PdAuSn4 (P4/mmm, No. 123) by hybrid DFT (HSE06) => energy of formation -0.2 eV per atom
Cs2HSeI (P21/m, No. 11) by DFT (PBEsol) => energy of formation -1.1 eV per atom
CaGeIn4S8 (R3m, No. 160) by SevenNet-0 (machine-learned potential) => lowest optical phonon at the zone centre (negative if imaginary) 36.99 cm⁻¹
Sr3Al2As4 (C2/c), +1.5% biaxial strain in the (100) plane by DFT (PBEsol) => volume 27 Å³ per atom
LaTaO4 (C2/c, No. 15) by HSE06+BSE (remark: doubtful) => binding energy of the lowest direct exciton 0.856 eV, energy of the lowest bright exciton 5.001 eV, refractive index at 589 nm with excitons 2.163
CaY2SnO (P4/mmm, No. 123) by DFT (LDA) => volume 20 Å³ per atom
SO2 (Aea2, No. 41), under an applied pressure of 1 GPa by HSE06+D3 => volume 17 Å³ per atom [lab value: SO2 (Aea2) at ambient pressure: volume = 18.45 Å³/atom (143 K, diffraction)]
Mg2Zn5Te7 (R3m) by DFT (r2SCAN) (remark: without LO-TO splitting) => top optical phonon 294 cm⁻¹
NaSe (P-1) by DFT (PBEsol) (remark: without LO-TO splitting) => top optical phonon 207 cm⁻¹
ZrVAg (P4/nmm, No. 129) by DFT (PBEsol) => volume 17 Å³ per atom
ordered Ta0.25Nb0.75Mo (Pmmm, No. 47) by hybrid DFT (HSE06) => elastic Debye temperature 350.9 K
MgZn2S3 (Cmc21, No. 36) by optB88-vdW (remark: doubtful: it includes the strain energy of another functional's geometry) => energy of formation -1.2 eV per atom
NbTi5C6 (P-3m1, No. 164), +3% strain applied along the [0001] axis by r2SCAN+SOC => density of states within about 0.4 eV of the Fermi level 0.209 states/eV per atom, energy relative to the unstrained cell 13.75 meV/atom, uniaxial stress, positive in tension 14.04 GPa
Sb2S2Te (R-3m, No. 166) by r2SCAN+D4 => volume 27 Å³ per atom
PbSiO4 (I-4, No. 82) by DFT (r2SCAN) (remark: without LO-TO splitting) => top optical phonon 912 cm⁻¹
hexagonal Sb2Te (P-3m1, No. 164), (0001) biaxial strain, ε = +3% by BEEF-vdW => density of states within about 0.2 eV of the Fermi level 0.048 states/eV per atom, energy relative to the unstrained cell 11.08 meV/atom, mean in-plane stress, positive in tension 1.744 GPa
InGa4AsP4 (R3m, No. 160) by PET-OMat-S (machine-learned potential) => bulk modulus 67 GPa
Ti4CN2O (P2/m, No. 10) by DFT (PBEsol) => elastic Debye temperature 898.0 K
NiO2 (R-3m) by RPA@r2SCAN => energy of formation -0.7 eV per atom
Hf2Pd3Ag (P4mm, No. 99) by MACE-MPA-0 (machine-learned potential) => volume 18 Å³ per atom
BeCd4Se5 (R3m, No. 160) by DFT (r2SCAN) => energy of formation -0.7 eV per atom
AlTe (R-3m, No. 166), (0001) biaxial strain, ε = +1.5% by PET-OMat-S+D3(BJ) (machine-learned potential) => energy relative to the unstrained cell 3.474 meV/atom, mean in-plane stress, positive in tension 1.188 GPa
SrZrSO6 (P312, No. 149) by DD-r2SCANH => calculated band gap 5.4 eV
B27-TiB by DFT (PBEsol) (remark: without LO-TO splitting) => top optical phonon 786 cm⁻¹